When K2VCS (P-6m2) is calculated with DFT-PBE, the density of states within about 0.2 eV of the Fermi level is 0.657 states/eV per atom, the spin polarisation near the Fermi level is 53.79 % and the largest spin moment on one atom is 1.375 μB.
When rhombohedral Fe$_3$SO$_6$ (R3, #146) is calculated with DFT (LDA) (remark: doubtful: the smearing may have much effect on the result), the net magnetic moment is 0.41 μB per atom.
We ran DFT-r2SCAN on tetragonal Mg$_2$ScTaO$_6$ (P4/mmm, #123) and found that its computed smallest direct gap is 2.484 eV.
When YGaN2 (P-4m2) is calculated with MACE-MPA-0+D3(BJ) (machine-learned potential), the shear modulus (Hill average) is 26.23 GPa, the Young's modulus (Hill average) is 73.19 GPa, the elastic constant C11 is 193.9 GPa, the elastic constant C12 is 85.27 GPa, the elastic constant C13 is 109.0 GPa and the elastic constant C33 is 110.8 GPa.
When tetragonal NaLaSn$_2$O$_6$ (I$\bar{4}$2m, #121) ((110) plane strained biaxially by +2%) is calculated with HSE06@PBE, the computed band gap is 3.28 eV.
When hexagonal Cr$_2$SbBi (P$\bar{6}$m2, #187) is calculated with PET-OMat-S (machine-learned potential), the lowest optical phonon at the zone centre (negative if imaginary) is 104.2 cm⁻¹.
When rhombohedral NaMoO$_3$ (R$\bar{3}$c, #167) ((0001) plane strained biaxially by -0.5%) is calculated with DFT-PBEsol, the volume is 11.3 Å³ per atom.
As measured, unstrained GeO2 (P3121) has a volume of 13.54 Å³/atom (298 K, diffraction). We ran PET-MAD-S 1.6+D3(BJ) (machine-learned potential) on α-quartz GeO$_2$ ((0001) plane strained biaxially by -1.2%) and found that its volume is 13.1 Å³ per atom.
We ran DFT-PBEsol on tetragonal BaSrBi$_6$ (P4/mmm, #123) (-3% uniaxial deformation along [100]) and found that its lattice constant c is 10.31 Å, its density is 9.668 g/cm³, its mean distance to the nearest neighbour is 3.505 Å, its shortest distance from Sr to its first shell of neighbours is 3.494 Å, its longest distance from Sr to its first shell of neighbours is 3.588 Å and its mean transverse strain is 1.311 %.
We ran DFT-PBE on BaCaTi2O6 (P4/mmm) (-1.6% biaxial strain in the (110) plane) and found that its lattice constant a is 3.940 Å, its lattice constant c is 7.763 Å, its density is 5.087 g/cm³, its mean distance to the nearest neighbour is 2.097 Å, its shortest distance from Ti to its first shell of neighbours is 1.881 Å and its longest distance from Ti to its first shell of neighbours is 2.001 Å.
We ran PBE+D3(BJ) on trigonal NbWS$_2$Se$_2$ (P3m1, #156) ((0001) plane strained biaxially by -0.8%) and found that its density of states within about 0.2 eV of the Fermi level is 0.457 states/eV per atom, its energy relative to the unstrained cell is 2.018 meV/atom and its mean in-plane stress, positive in tension is -1.960 GPa.
Measurements on LaB6 (Pm-3m) find a highest zone-centre phonon of 1234 cm⁻¹ (powder, Raman scattering). When cubic LaB$_6$ (Pm$\bar{3}$m, #221) is calculated with DFT-r2SCAN (remark: without LO-TO splitting), the highest zone-center phonon frequency is 1266 cm⁻¹.
We ran mBJ on rhombohedral CdZn$_4$S$_5$ (R3m, #160) and found that its mean electron effective mass is 0.29 electron masses.
We ran rev-vdW-DF2 on monoclinic YScGa$_4$N$_6$ (Cm, #8) ((001) plane strained biaxially by -1.2%) and found that its computed smallest direct gap is 2.796 eV.
Experimentally, ZnS (F-43m) has a band gap of 3.6 eV (sphalerite). We ran DFT-HSE06 on zinc-blende ZnS and found that its computed smallest direct gap is 3.483 eV.
We ran PET-OMat-S+D3(BJ) (machine-learned potential) on trigonal TlGaSeTe (P3m1, #156) ((0001) plane strained biaxially by -3.6%) and found that its volume is 28.7 Å³ per atom.
When hexagonal HfC (P6$_3$/mmc, #194) is calculated with DFT-PBEsol, the volume is 14.6 Å³ per atom.
When trigonal In$_2$GaN$_2$Sb (P3m1, #156) is calculated with SevenNet-l3i5 (machine-learned potential), the elastic constant C11 is 112.0 GPa, the elastic constant C12 is 58.64 GPa, the elastic constant C13 is 19.47 GPa, the elastic constant C33 is 65.37 GPa and the elastic constant C44 is -11.37 GPa.
When polydymite (Ni$_3$S$_4$) (biaxially strained by -2.4% in the (001) plane, cell otherwise fixed) is calculated with DFT-PBEsol, the density of states within about 0.4 eV of the Fermi level is 0.550 states/eV per atom, the energy relative to the unstrained cell is 17.30 meV/atom and the mean in-plane stress, positive in tension is -8.209 GPa.
We ran SevenNet-0+D3(BJ) (machine-learned potential) on rhombohedral LiBiO$_3$ (R$\bar{3}$, #148) and found that its volume is 12.5 Å³ per atom.
When orthorhombic Zr$_3$W$_3$Zn$_4$ (Amm2, #38) (at the lattice parameters of Ti$_3$W$_3$Zn$_4$) is calculated with DFT-PBE, the mean distance to the nearest neighbour is 2.479 Å and the mean distance from the Zr site to its 6 nearest neighbours is 2.633 Å.
When trigonal CdZnO$_2$ (P3m1, #156) (-1% uniaxial deformation along [0001]) is calculated with DFT-PBEsol, the mean transverse strain is 0.424 %.
When BaHfGe2Cl (Cc) (+1.2% uniaxial strain along [100]) is calculated with DFT-r2SCAN, the longest distance from Cl to its first shell of neighbours is 2.642 Å and the mean transverse strain is -0.256 %.
We ran PET-OMat-S (machine-learned potential) on tetragonal NiAuSi$_4$ (P4/mmm, #123) (under an applied pressure of 6 GPa) and found that its volume is 15.2 Å³ per atom.